Calculated properties

[r²SCAN] Cd₈S₂Te₃Se₃ (space group P1): E_form = -0.69 eV/atom
[r²SCAN] WCo₂Ni (space group P4/mmm): E_form = 0.12 eV/atom
[LDA] NaAlZrO₄ (space group I-4): E_form = -3.09 eV/atom
[rVV10] InBr₂I (space group C2/m): E_form = -0.71 eV/atom
[r²SCAN] Cs₂RbSbF₆ (space group Fm-3m): E_form = -2.77 eV/atom
[BEEF-vdW] BaCd₂AgGe (space group I4mm) (remark: doubtful: it includes the strain energy of another functional's geometry): E_form = -0.32 eV/atom
[optB88-vdW] Sr₂Au₃Pb (space group R-3m): E_form = -0.54 eV/atom
[PET-MAD-S 1.6 (machine-learned potential)] Sc₃Cu₄Si₂ (space group P-62m): E_form = -0.56 eV/atom
[LAK] NaSnP (space group P3m1): E_form = -0.35 eV/atom
[r2SCAN+D3(BJ)-ATM] YIn₅O₉ (space group Cm) (remark: doubtful: it includes the strain energy of another functional's geometry): E_form = -2.14 eV/atom
[TM] BaIr2Si2 (space group I4/mmm): E_form = -0.81 eV/atom
[LDA] In₃Ga₃As₂P₄ (space group Pmm2) (remark: doubtful: it includes the strain energy of another functional's geometry): E_form = -0.26 eV/atom
[r²SCAN] Nb₂C (space group P-3m1): E_form = -0.62 eV/atom; vs measured: Nb2C (phase not stated): formation enthalpy -195 kJ/mol, or -0.6737 eV/atom (298 K)
[HSE06] Hf₄CB₃ (space group Pm-3m): E_form = -0.54 eV/atom
[r²SCAN] La₂CuGa (space group Pmm2): E_form = -0.37 eV/atom
[PET-OMAD-S (machine-learned potential)] ScTiAg (space group P4/nmm): E_form = -0.11 eV/atom
[PET-MAD-S 1.6+D3(BJ) (machine-learned potential)] MgLaCuP₂ (space group P3m1): E_form = -1.06 eV/atom
[GGA-PBEsol] SrAs2 (space group P21/m): E_form = -0.76 eV/atom
[PBEsol+D3(BJ)] SrSi₂ (space group P-3m1) (remark: doubtful: it includes the strain energy of another functional's geometry): E_form = -0.47 eV/atom; vs measured: SrSi2 (I41/amd): formation enthalpy -120.9 kJ/mol (298 K, Knudsen effusion mass spectrometry and weight loss)
[r²SCAN] GaAlBAs₃ (space group C222₁): E_form = -0.29 eV/atom
[PET-OMat-S (machine-learned potential)] ZrGeSiN4 (space group Imma): E_form = -0.61 eV/atom
[AM05] MnFe₃Al₆ (space group Amm2) (remark: doubtful: it includes the strain energy of another functional's geometry): E_form = -0.33 eV/atom
[LDA] BaSr₄O₅ (space group C2/m): E_form = -3.02 eV/atom
[HSE06] PtCu (space group P4mm): E_form = -0.15 eV/atom